DFT results

[PET-OMat-S (machine-learned potential)] CdNiS2 (R3m): volume per atom = 20 Å³ per atom
[PET-OMat-S (machine-learned potential)] ordered Sr0.5Ca0.5MnBi2 (P4mm), uniaxial ε_[100] = +2.4%, ε⊥ = 0 (remark: not the ground state): strain energy Es = 3.454 meV/atom, uniaxial stress σ (positive in tension) = 1.538 GPa
[PBE+D3(BJ)] ordered AlSe0.5S0.5 (R3m): unit-cell edge length a = 3.637 angstrom, unit cell dimension c = 47.96 angstrom, ρ_calc = 2.993 g/cc, mean nearest-neighbour (NN) spacing = 2.382 angstrom, minimum first-shell distance around Al = 2.337 angstrom, maximum distance from Al to its first-shell neighbors = 2.570 angstrom
[GGA-PBE] O6RuSr2Ti (I4/m), biaxially strained by +1% in the (100) plane: N(E) within ~0.2 eV of EF = 0.596 states/eV per atom, strain energy Es = 2.206 meV/atom, direction-averaged in-plane stress σip (positive for tension) = 3.060 GPa
[CHGNet 0.3.0+D3(BJ) (machine-learned potential)] Ga2N3Sc (P63mc), uniaxial strain ∥ [11-20]: +2.4%: volume per atom = 12 Å³ per atom
[MS2] L12 Co3Ta (Pm-3m): N(E) within ~0.2 eV of EF = 0.575 states/eV per atom, average Fermi velocity = 3.200 10⁵ m/s
[GGA-PBEsol] HfVSn2S8 (C2/m): calculated energy gap = 0.0 eV
[PBE0] ordered W0.5Mo0.5Se2 (P-6m2), biaxially strained by -1.5% in the (0001) plane: calculated Eg^dir = 2.769 eV; vs measured: unstrained W0.5Mo0.5Se2 (alloy, P63/mmc): smallest direct gap = 1.56 eV (optical absorption at room temperature)
[GGA-PBE] TiSnS2Se2, sheet, +4.5% biaxial strain in its plane: mean nearest-neighbour (NN) spacing = 2.587 angstrom, thickness t measured between outermost atomic centres = 3.089 angstrom, minimum first-shell distance around Ti = 2.483 angstrom, maximum distance from Ti to its first-shell neighbors = 2.682 angstrom
[LDA] Rh3Ru7 (P-6m2): E_f = 0.0 eV atom⁻¹
[PBE+D3(BJ)] ordered W0.5Mo0.5SSe (P3m1), biaxially strained by -2.4% in the (0001) plane: static dielectric constant κ = 13
[PW91] MnSe2Zn (R3m): total magnetic moment per atom = 1.2 μ_B/atom
[GGA-PBE] C2Fe3Ni3 (C2) (remark: doubtful: it includes the strain energy of another functional's geometry): E_f = 0.1 eV atom⁻¹
[LDA+U] Cu2InO4Sc (P-3m1): calculated Eg^dir = 1.717 eV
[rSCAN] YNi2B2C (I4/mmm): calculated energy gap = 0.0 eV; vs measured: band gap = 0 eV (a metal, no gap)
[LDA] K5SeCl3 (P-62m): volume per atom = 40 Å³ per atom
[GGA-PBE] ZrVW (Imma), -1.5% biaxial strain in the (001) plane: volume per atom = 17 Å³ per atom
[PBE+D3(BJ)] lutetium monotelluride (LuTe) (P-6m2): N(E) within ~0.2 eV of EF = 0.986 states/eV per atom, average Fermi velocity = 3.792 10⁵ m/s, total energy with respect to the NaCl-type structure = -33.36 meV/atom
[PBE+D3] Cd4PbSn3 (I-42m): calculated energy gap = 0.0 eV
[GGA-PBE] Ni2Pd (Immm), uniaxial strain ∥ [001]: +0.75%: unit-cell edge length a = 2.652 angstrom, unit cell dimension b = 3.548 angstrom, unit cell dimension c = 7.989 angstrom, ρ_calc = 9.888 g/cc, mean nearest-neighbour (NN) spacing = 2.548 angstrom, minimum first-shell distance around Pd = 2.600 angstrom
[MACE-MPA-0 (machine-learned potential)] Li2NaSb (Fm-3m) (remark: without LO-TO splitting): highest phonon wavenumber at q = 0 (without LO–TO splitting) = 276 cm-1
[GGA-PBE] CHg3Sc (Pm-3m): E_f = 0.9 eV atom⁻¹
[GGA-PBE] beta-elemental tin (remark: without LO-TO splitting): highest phonon wavenumber at q = 0 (without LO–TO splitting) = 122 cm-1; vs measured: highest zone-centre phonon = 125.1 cm⁻¹ (beta-Sn, body-centred tetragonal, 300 K, Raman scattering)
[r²SCAN] ThZn2 (P6/mmm), +3.6% shear strain between [1-100] and [11-20]: calculated energy gap = 0.0 eV
[r²SCAN] rutile WO2 (P42/mnm): ρ_calc = 10.76 g/cc, mean nearest-neighbour (NN) spacing = 1.968 angstrom, unit-cell edge length a = 4.980 angstrom, unit cell dimension c = 2.686 angstrom, mean W-site bond distance (CN = 6) = 2.025 angstrom; vs measured: WO2 (δ, P21/c): density = 10.82 g/cm³ (theoretical (X-ray) density)
[GGA-PBE] Al3Pt2 (P-3m1), at the lattice parameters of Pt2Ga3: c-axis resistivity scaling figure of merit (ρ0λ) = 28.33 10⁻¹⁶ Ω m²
[MACE-MPA-0 (machine-learned potential)] MgNbO6Ta (P-421m), uniaxial strain ∥ [001]: -1.6%: volume per atom = 12 Å³ per atom
[r²SCAN] cesium manganese triiodide (CsMnI3) (P63/mmc): volume per atom = 41 Å³ per atom; vs measured: volume = 40.42 Å³/atom (diffraction)
[PW91] Ag2AuSn (Amm2): volume per atom = 20 Å³ per atom
[MACE-MPA-0 (machine-learned potential)] W2Mo5 (C2/m), at 2.5 GPa: volume per atom = 16 Å³ per atom
[GGA-PBE] Ba3O9Ti2Zr (Pmm2): me* = 0.77 mₑ
[GLLB-SC] Cl8Hf3Na2 (R3m) (remark: doubtful): me* = 3.09 mₑ